First-principles data

compound & symmetry & system & method & remark & result & measured \\
\hline
Cs₂PbC₁₄Bi₆ & Pm, monoclinic & - & r2SCAN+rVV10 & - & energy above the lowest-energy combination of other phases 48 meV atom⁻¹; density of states at the Fermi level 0.12 per eV per atom & - \\
Tl2Sc6Sb3Te6 & P63/mcm & - & r²SCAN & - & atomic volume 31 Å^3/atom & - \\
potassium barium telluride K₂Ba₂Te₃ & I2₁3, cubic & - & r2SCAN+rVV10 & - & ρ 4.40 g/cm³; energy above the lowest-energy combination of other phases 37 meV atom⁻¹; energy of cohesion 3.66 eV per atom & - \\
TeO3 & R-3c & - & the study of doping limits (r2SCAN+rVV10, against HSE06's band edges) & - & p-type doping limit relative to the valence band maximum 1.07 eV; E_CBM − E_pin for n-type doping -2.08 eV & - \\
lanthanum zinc antimonide La₄ZnSb₂ & I4̄2d, tetragonal & - & r2SCAN+rVV10 & - & incompressibility 52 GPa & - \\
tantalum gold carbide Ta₆Au₅C₄ & P3̄m1, trigonal & (0001)-oriented surface & r²SCAN & on (0001), next to Au & r2SCAN dissociative adsorption energy of H₂O (adjacent fragments) 0.93 eV & - \\
zirconium chloride (ZrCl₄) & P2₁2₁2, orthorhombic & - & r2SCAN+rVV10 & - & formation energy -2.1 eV per atom & ZrCl4 (P2/c): formation enthalpy -980.52 kJ/mol (polycrystal, 298.15 K, chlorination calorimetry) \\
Pt3PbSn5 & Imm2 & - & GGA-PBEsol & - & atomic volume 23 Å^3/atom & - \\
SrZrTiTaN₄ & R3m, rhombohedral & - & r²SCAN & - & formation energy -1.5 eV per atom & - \\
Zn₄In₃GaAs₄Te₄(1 1 1̄) surface & P1, triclinic & - & r2SCAN+rVV10 & - & surface energy per unit area 0.7 J/m² & - \\
NiPt₃ intermetallic & P1̄, triclinic & - & r²SCAN & - & ρ 18.49 g/cm³; energy above the lowest-energy combination of other phases 3 meV atom⁻¹; energy of cohesion 5.52 eV per atom; density of states at the Fermi level 0.69 per eV per atom & - \\
copper difluoride (CuF₂) & Cmc2₁, orthorhombic & - & HSE06+D3 & - & magnetic moment 0.0 μB/atom & - \\
Ca3Ru2O7 & Cmc21 & - & r²SCAN & the magnetic order is undecided & magnetic moment 0.3 μB/atom & - \\
nickel titanium telluride NiTi₂Te₄ & P2₁/m, monoclinic & - & r²SCAN & - & ρ 6.47 g/cm³; energy of cohesion 3.94 eV per atom; density of states at the Fermi level 0.43 per eV per atom & - \\
chalcopyrite zinc germanium diphosphide & - & - & r2SCAN for the defects, against the other code's G0W0 band edges & - & p-type pinning energy E_pin(p) − E_VBM(G₀W₀) 0.16 eV; n-type pinning energy below the G0W0 conduction band minimum 0.02 eV & - \\
BaInGe₄N₇ & P6₃mc, hexagonal & - & DD-RSH-CAM with spin-orbit coupling & - & theoretical E_gap 3.2 eV & - \\
ordered Sn₀.₁Si₀.₉ & P1̄, triclinic & - & HSE06 & - & theoretical smallest direct gap 1.17 eV; bandgap calculated with spin–orbit coupling (SOC) 1.03 eV & - \\
scandium gallium oxide ScGa₂O₂ & R3̄m, rhombohedral & - & r²SCAN & - & atomic volume 15 Å^3/atom & - \\
Mg2CoNiIr2 & Ama2 & - & r²SCAN & - & modulus of elasticity in tension 178 GPa & - \\
ZrGeO4 & I41/a & - & r²SCAN & - & modulus of elasticity in shear 98 GPa; modulus of elasticity in tension 257 GPa & - \\
Cu5CdSi8O20(OH)4 & P-1 & scheme: MBD-FI, parts: layers & HSE06 without dispersion (on r2SCAN+U+rVV10's structures) & - & HSE06 interlayer binding energy without van der Waals correction -2.9 meV Å⁻² & - \\
cadmium beryllium sulfide Cd₃BeS₄ & I4̄2m, tetragonal & - & r²SCAN & - & modulus of elasticity in shear 25 GPa; modulus of elasticity in tension 66 GPa & - \\
magnesium aluminum boride MgAlB₄ & P6/mmm, hexagonal & - & r2SCAN+rVV10 & - & modulus of elasticity in shear 144 GPa; modulus of elasticity in tension 341 GPa & - \\
barium platinum silicide BaPtSi & P2₁3, cubic & - & r²SCAN & - & formation energy -1.1 eV per atom & - \\
MgS & R3m & - & HSE06+D3 & - & theoretical smallest direct gap 4.72 eV; ρ 2.14 g/cm³; energy above the lowest-energy combination of other phases 110 meV atom⁻¹ & MgS (cubic, Fm-3m): density 2.68 g/cm³ (298 K) \\
Li₄Hg₂Al₂SiS₉(1 1 0) surface & C2, monoclinic & - & r²SCAN & may be polar & surface energy per unit area 0.5 J/m² & - \\
B-type holmium sesquioxide & - & - & HSE06 & 4f levels left out & theoretical smallest direct gap 5.84 eV & Ho2O3 (Ia-3): band gap 5.42 eV \\
Ta2O5 & I41/amd & - & HSE06 & - & theoretical smallest direct gap 4.31 eV; bandgap calculated with spin–orbit coupling (SOC) 3.78 eV & Ta2O5 (Amm2): band gap 4.0 eV (powder, diffuse reflectance); Ta2O5 (phase not stated): band gap 3.9 eV \\
HfHg & P4/mmm & - & r²SCAN & - & ρ 14.50 g/cm³; energy above the lowest-energy combination of other phases 48 meV atom⁻¹; energy of cohesion 3.49 eV per atom; density of states at the Fermi level 0.66 per eV per atom & - \\
Hf₂GeSiO₈ & I4̄, tetragonal & Ni interstitial defect & the study of a defect (r2SCAN, against HSE06's band edges) & - & ΔHf of the defect at EF = E_VBM + Eg/2 in its most favorable growth limit 3.68 eV; E_f(Ni_i) at EF = E_VBM + Eg/2 with μ_Ni at its elemental value 3.61 eV & - \\
titanium niobium rhenium boride TiNb₃Re₂B₄ & Cmcm, orthorhombic & - & r²SCAN & - & ρ 10.45 g/cm³; energy above the lowest-energy combination of other phases -19 meV atom⁻¹; energy of cohesion 7.17 eV per atom; density of states at the Fermi level 0.29 per eV per atom & - \\
barium cobalt iron sulfide Ba₈CoFe₃S₁₆ & Pm, monoclinic & - & HSE06 & - & theoretical E_gap 0.0 eV & - \\